When BaSrAg2AsSb in No. 44 is calculated with r2SCAN, the lattice parameter along the a axis is 4.710 angstrom, the cell parameter along the b axis is 17.74 angstrom, the lattice parameter c is 8.163 angstrom, the crystallographic density Dx is 6.208 g/cc and the mean nearest-neighbor separation is 2.952 angstrom.
We ran SCAN on Mo2ZrS3Te3 in P3m1 (remark: doubtful) and found that its electronic DOS in a window of about ±0.2 eV centered on the Fermi energy is 0.345 states/eV per atom.
When orthorhombic ZnSiN2 is calculated with HSE06, the volume is 10.3 A^3/atom.
When Ni3Pt4Cu in No. 123 is calculated with HSE06, the calculated E_gap is 0.00 eV.
We ran PBEsol on Ba3La3YO9 in No. 146 and found that its volume is 18.7 A^3/atom.
When Pb3Zn3S2Se4 in No. 164 is calculated with SevenNet-l3i5 (machine-learned potential), the ΔHf is -0.44 eV atom⁻¹.
When C5H5NO3S in No. 14 (at a pressure of 2 GPa) is calculated with PET-OMat-S+D3(BJ) (machine-learned potential), the volume is 8.8 A^3/atom. Experiment gives C5H5NO3S (P21/c) at ambient pressure a volume of 10.26 Å³/atom (298 K, diffraction).
When SrLi2Y3S6 in No. 12 is calculated with HSE06, the electronic DOS in a window of about ±0.4 eV centered on the Fermi energy is 0.210 states/eV per atom, the GH is 36.21 GPa, the Young's modulus (Voigt–Reuss–Hill average) is 89.81 GPa, the Poisson's ratio (Voigt–Reuss–Hill average) is 0.240, the polycrystalline longitudinal sound velocity is 5.453 km s⁻¹ and the aggregate shear-wave velocity VS is 3.189 km s⁻¹.
When Be8HfNb3 in No. 69 is calculated with PBEsol, the volume is 11.7 A^3/atom.
We ran r2SCAN on MgTaCo2 in Fm-3m and found that its K0 is 173 GPa.
When ZrRuCoGa in No. 216 is calculated with r2SCAN (remark: without LO-TO splitting), the highest optical phonon frequency at Γ is 232 cm^-1.
We ran MACE-MPA-0 (machine-learned potential) on Ir2NiAg3 in No. 12 and found that its ΔHf is 0.34 eV atom⁻¹.
We ran LDA on MgCd3SeTe3 in No. 156 ((0001) biaxial strain, ε = -2.4%) and found that its strain energy per atom is 10.14 meV/atom and its average of the two in-plane principal stresses (tension taken as positive) is -1.912 GPa.
We ran AM05 on YRu4Si6 in I-42m (-4.5% uniaxial strain along [110]) and found that its electronic DOS in a window of about ±0.4 eV centered on the Fermi energy is 0.363 states/eV per atom.
We ran PET-OMAD-S (machine-learned potential) on SrLaCu2Ga12 in I4/mmm and found that its volume is 18.4 A^3/atom.
We ran r2SCAN+rVV10 on TiWMoSe6 in No. 156 and found that its C44 is 12.76 GPa and its Poisson's ratio (Voigt–Reuss–Hill average) is 0.238.
When In2S2Te in No. 160 is calculated with optPBE-vdW, the ΔHf is -0.46 eV atom⁻¹.
We ran vdW-DF-cx on Ba2MnB2O6 in C2/m (spins alternating (001) planes) and found that its maximum spin magnetic moment on a single atom is 4.550 Bohr magnetons.
When SnSi2O6 in C222 (P2 order with 67% unlike pairs) is calculated with SevenNet-0 (machine-learned potential), the volume is 16.7 A^3/atom.
When LuAgS2 in No. 109 (at a pressure of 6 GPa) is calculated with BLYP+D3 (remark: doubtful), the volume is 19.5 A^3/atom.
We ran HSE06+D3 on CS2 in No. 136 (at a pressure of 2 GPa) (remark: doubtful) and found that its harmonic average of the effective mass of holes over crystal directions is 0.762 m_e.
We ran PBEsol+DMFT on Sr3Ru2O7 in No. 139 (under +1.8% shear between [110] and [001]) and found that its calculated E_gap is 0.00 eV.
When Ru3CoAl4 in I4/mmm is calculated with LDA, the electronic DOS in a window of about ±0.2 eV centered on the Fermi energy is 0.640 states/eV per atom.
When LiGe2As3 in No. 44 is calculated with r2SCAN, the volume is 23.0 A^3/atom.